Ti2NbN3 [Pmmm] was studied in DFT-r2SCAN, where its lattice constant a equals 3.037 Å, its unit cell dimension b equals 4.308 Å, its c-axis lattice parameter equals 9.138 Å, its crystallographic density D_x equals 6.408 g cm⁻³, its average nearest-neighbor distance ⟨d_NN⟩ equals 2.137 Å and its smallest first-neighbour distance of nitrogen equals 2.098 Å.
In experiments on AlCu (body-centered orthorhombic), the density is 5.13 g/cm³. AlCu [R-3m] was studied in DFT-PBE, where its lattice constant a equals 2.783 Å, its c-axis lattice parameter equals 12.34 Å, its crystallographic density D_x equals 5.449 g cm⁻³ and its average nearest-neighbor distance ⟨d_NN⟩ equals 2.610 Å.
Fe3SO6 [R3] was studied in DFT-r2SCAN, where its lattice constant a equals 5.246 Å, its c-axis lattice parameter equals 15.03 Å, its crystallographic density D_x equals 4.110 g cm⁻³ and its average nearest-neighbor distance ⟨d_NN⟩ equals 1.755 Å.
Within DFT (LDA), GeSb2Se4 [I-4m2] (at 4 GPa) is found to have a lattice constant a of 5.510 Å, a c-axis lattice parameter of 10.80 Å, a crystallographic density D_x of 6.402 g cm⁻³ and an average nearest-neighbor distance ⟨d_NN⟩ of 2.707 Å.
Within rev-vdW-DF2, Sn2Si4C3Ge3 [P3m1] (+0.8% uniaxial strain along [1-100]) is found to have a lattice constant a of 3.403 Å, a c-axis lattice parameter of 21.17 Å, a crystallographic density D_x of 4.746 g cm⁻³, an average nearest-neighbor distance ⟨d_NN⟩ of 2.133 Å, a smallest first-neighbour distance of tin of 2.100 Å and a longest Sn bond length in the first coordination shell of 2.280 Å.
FeCo2WO6 [P1] was studied in PBE+U, where its lattice constant a equals 5.160 Å, its unit cell dimension b equals 5.206 Å and its c-axis lattice parameter equals 5.562 Å.
Al6TaTi [P4/mmm] (+1% biaxial strain in the (001) plane) was studied in DFT-PBE, where its lattice constant a equals 3.887 Å, its c-axis lattice parameter equals 8.589 Å, its crystallographic density D_x equals 4.998 g cm⁻³, its average nearest-neighbor distance ⟨d_NN⟩ equals 2.749 Å, its smallest first-neighbour distance of aluminum equals 2.749 Å and its longest Al bond length in the first coordination shell equals 2.903 Å.
Within DFT-r2SCAN, Ti2Te3 [P-31c] (+0.8% uniaxial strain along [0001]) is found to have a lattice constant a of 6.782 Å, a c-axis lattice parameter of 12.78 Å, a crystallographic density D_x of 6.245 g cm⁻³, an average nearest-neighbor distance ⟨d_NN⟩ of 2.780 Å, a smallest first-neighbour distance of titanium of 2.779 Å and a longest Ti bond length in the first coordination shell of 3.066 Å.
Within DFT-PBEsol, Pb4C3Ge [P-4m2] (-1.5% biaxial strain in the (001) plane) is found to have a lattice constant a of 3.782 Å, a c-axis lattice parameter of 11.87 Å, a crystallographic density D_x of 9.174 g cm⁻³, an average nearest-neighbor distance ⟨d_NN⟩ of 2.357 Å, a smallest first-neighbour distance of germanium of 2.727 Å and a longest Ge bond length in the first coordination shell of 2.727 Å.
When unstrained PdTe2 (Cd(OH)2 (C6) type, P-3m1) is measured, the density is 8.3 g/cm³ (single crystal, X-ray density). When unstrained PdTe2 (P-3m1) is measured, a = 4.037, c = 5.13 Å (X-ray diffraction). Within DFT-PBEsol, PdTe2 (palladium ditelluride) [P-3m1] (+2.4% biaxial strain in the (0001) plane) is found to have a lattice constant a of 4.136 Å, a c-axis lattice parameter of 4.929 Å, a crystallographic density D_x of 8.223 g cm⁻³, an average nearest-neighbor distance ⟨d_NN⟩ of 2.719 Å, a smallest first-neighbour distance of palladium of 2.719 Å and a longest Pd bond length in the first coordination shell of 2.719 Å.
Within PBE+D3(BJ), SnReS3Se [P3m1] (+1.2% uniaxial strain along [0001]) is found to have a lattice constant a of 3.434 Å, a c-axis lattice parameter of 11.98 Å, a crystallographic density D_x of 6.513 g cm⁻³, an average nearest-neighbor distance ⟨d_NN⟩ of 2.520 Å, a smallest first-neighbour distance of tin of 2.566 Å and a longest Sn bond length in the first coordination shell of 2.699 Å.
Experiment gives unstrained NaI (Fm-3m) a density of 3.67 g/cm³. Experiment gives unstrained NaI (NaCl structure, Fm-3m) a = 6.462 Å. B1 sodium iodide (+0.5% biaxial strain in the (111) plane) was studied in DFT-PBEsol, where its lattice constant a equals 6.416 Å, its crystallographic density D_x equals 3.770 g cm⁻³, its average nearest-neighbor distance ⟨d_NN⟩ equals 3.208 Å, its smallest first-neighbour distance of iodine equals 3.208 Å, its longest I bond length in the first coordination shell equals 3.208 Å and its strain perpendicular to the (111) plane equals -0.479 %.
Within DFT (LDA), TiHfSi2 [Pmc2_1] is found to have a lattice constant a of 3.665 Å, a unit cell dimension b of 10.10 Å, a c-axis lattice parameter of 6.632 Å, a crystallographic density D_x of 7.644 g cm⁻³, an average nearest-neighbor distance ⟨d_NN⟩ of 2.499 Å and a smallest first-neighbour distance of hafnium of 2.627 Å.
Within DFT-r2SCAN, PtRu4 [P-3m1] is found to have a lattice constant a of 2.716 Å, a c-axis lattice parameter of 21.80 Å, a crystallographic density D_x of 14.29 g cm⁻³, an average nearest-neighbor distance ⟨d_NN⟩ of 2.639 Å, a smallest first-neighbour distance of platinum of 2.716 Å and a longest Pt bond length in the first coordination shell of 2.901 Å.
Fe2LaPbO6 [R32] was studied in DFT-PBEsol, where its lattice constant a equals 5.406 Å, its c-axis lattice parameter equals 13.18 Å, its crystallographic density D_x equals 8.270 g cm⁻³ and its average nearest-neighbor distance ⟨d_NN⟩ equals 2.043 Å.
Within DFT-PBE, Co4Na3Si4 [I-43m] is found to have a lattice constant a of 7.045 Å.
Within DFT-PBE, Sn2GeSi [Pm] is found to have a lattice constant a of 7.503 Å, a unit cell dimension b of 4.319 Å, a c-axis lattice parameter of 14.19 Å, a crystallographic density D_x of 4.887 g cm⁻³, an average nearest-neighbor distance ⟨d_NN⟩ of 2.563 Å and a ∠(a, c) of the conventional cell of 90.18 degrees.
BiSbTe2 [P3m1] was studied in PBE+D3(BJ), where its lattice constant a equals 4.355 Å, its c-axis lattice parameter equals 23.73 Å, its crystallographic density D_x equals 7.489 g cm⁻³ and its average nearest-neighbor distance ⟨d_NN⟩ equals 3.061 Å.
Within DFT-r2SCAN, CuGaW2O8 [C2/c] (-1% biaxial strain in the (100) plane) is found to have a lattice constant a of 9.318 Å, a unit cell dimension b of 11.26 Å, a c-axis lattice parameter of 4.886 Å, a crystallographic density D_x of 8.151 g cm⁻³, an average nearest-neighbor distance ⟨d_NN⟩ of 1.881 Å and a smallest first-neighbour distance of tungsten of 1.810 Å.
Within PBE+D3(BJ), SnSSe [P2/m] (+1% uniaxial strain along [001]) is found to have a lattice constant a of 5.903 Å, a unit cell dimension b of 3.750 Å, a c-axis lattice parameter of 6.556 Å, a crystallographic density D_x of 5.257 g cm⁻³, an average nearest-neighbor distance ⟨d_NN⟩ of 2.643 Å and a smallest first-neighbour distance of selenium of 2.707 Å.
Sn2Mo3Hf3 [R32] was studied in DFT-r2SCAN, where its lattice constant a equals 7.551 Å, its c-axis lattice parameter equals 9.116 Å, its crystallographic density D_x equals 11.74 g cm⁻³, its average nearest-neighbor distance ⟨d_NN⟩ equals 2.728 Å, its smallest first-neighbour distance of hafnium equals 2.659 Å and its longest Hf bond length in the first coordination shell equals 3.368 Å.
In the lab, Nb3Pt (Pm-3n) at ambient pressure shows a = 5.155 Å and a density of 11.5 g/cm³. Within DFT-PBEsol, A15 Nb3Pt [Pm-3n] (at 4 GPa) is found to have a lattice constant a of 5.097 Å, a crystallographic density D_x of 11.88 g cm⁻³, an average nearest-neighbor distance ⟨d_NN⟩ of 2.624 Å, a smallest first-neighbour distance of platinum of 2.849 Å, a longest Pt bond length in the first coordination shell of 2.849 Å and a change in cell volume of -1.710 %.
SnGe2S2O4 [P1] was studied in DFT-r2SCAN, where its lattice constant a equals 4.961 Å, its unit cell dimension b equals 5.909 Å, its c-axis lattice parameter equals 5.997 Å, its crystallographic density D_x equals 4.049 g cm⁻³ and its average nearest-neighbor distance ⟨d_NN⟩ equals 1.871 Å.
Within DFT-r2SCAN, NiCo5HfGe6 [Cmm2] (at 10 GPa) is found to have a lattice constant a of 4.945 Å, a unit cell dimension b of 8.499 Å, a c-axis lattice parameter of 7.605 Å, a crystallographic density D_x of 10.06 g cm⁻³, an average nearest-neighbor distance ⟨d_NN⟩ of 2.395 Å and a smallest first-neighbour distance of hafnium of 2.585 Å.
When SnO (Cmc21) is measured, a = 5, b = 5.72, c = 11.12 Å (diffraction, on the paper's own axes). When SnO (tetragonal, P4/nmm) is measured, the density is 6.446 g/cm³ (273 K). Within PBE+D3(BJ), SnO (tin monoxide) [Cmc2_1] is found to have a lattice constant a of 4.585 Å, a unit cell dimension b of 5.146 Å, a c-axis lattice parameter of 11.87 Å, a crystallographic density D_x of 6.388 g cm⁻³, an average nearest-neighbor distance ⟨d_NN⟩ of 2.168 Å and a minimum distance from Sn to any other atom of 2.167 Å.
Within DFT-r2SCAN, Ti2HfBa3O9 [Pmm2] (-1.6% uniaxial strain along [010]) is found to have a lattice constant a of 4.077 Å, a unit cell dimension b of 11.88 Å, a c-axis lattice parameter of 4.157 Å, a crystallographic density D_x of 6.849 g cm⁻³, an average nearest-neighbor distance ⟨d_NN⟩ of 2.118 Å and a smallest first-neighbour distance of oxygen of 1.831 Å.
Within DFT-PBE, PbSnGeSi3N8 [Pm] (-2% biaxial strain in the (001) plane) is found to have a lattice constant a of 7.825 Å, a unit cell dimension b of 3.066 Å, a c-axis lattice parameter of 8.170 Å, a crystallographic density D_x of 5.615 g cm⁻³, an average nearest-neighbor distance ⟨d_NN⟩ of 1.805 Å and a smallest first-neighbour distance of lead of 2.077 Å.
Cd2MgPAs [P3m1] was studied in DFT-PBEsol, where its lattice constant a equals 4.217 Å, its c-axis lattice parameter equals 6.797 Å, its crystallographic density D_x equals 5.631 g cm⁻³, its average nearest-neighbor distance ⟨d_NN⟩ equals 2.687 Å, its smallest first-neighbour distance of cadmium equals 2.623 Å and its longest Cd bond length in the first coordination shell equals 3.021 Å.
PdPtSi2 [P2_1/m] was studied in DFT-PBE, where its lattice constant a equals 5.621 Å, its unit cell dimension b equals 3.576 Å, its c-axis lattice parameter equals 6.059 Å, its crystallographic density D_x equals 9.754 g cm⁻³, its average nearest-neighbor distance ⟨d_NN⟩ equals 2.446 Å and its ∠(a, c) of the conventional cell equals 90.16 degrees.
SnZrBa2O6 [P4/mmm] (at 8 GPa) was studied in DFT-PBEsol, where its lattice constant a equals 5.783 Å, its c-axis lattice parameter equals 4.117 Å, its crystallographic density D_x equals 7.003 g cm⁻³, its average nearest-neighbor distance ⟨d_NN⟩ equals 2.213 Å and its ⟨d⟩ from the Sn site to its 6 NNs equals 2.043 Å.
Within DFT-PBEsol, Ru4LaCe [F-43m] (at 12 GPa) is found to have a lattice constant a of 7.375 Å, a crystallographic density D_x of 11.32 g cm⁻³, an average nearest-neighbor distance ⟨d_NN⟩ of 2.755 Å, a smallest first-neighbour distance of ruthenium of 2.603 Å, a longest Ru bond length in the first coordination shell of 2.611 Å and a change in cell volume of -5.853 %.
Within DFT-PBEsol, RuNbSr2O6 [I4/m] is found to have a lattice constant a of 5.574 Å, a c-axis lattice parameter of 7.954 Å, a crystallographic density D_x of 6.251 g cm⁻³ and an average nearest-neighbor distance ⟨d_NN⟩ of 2.110 Å.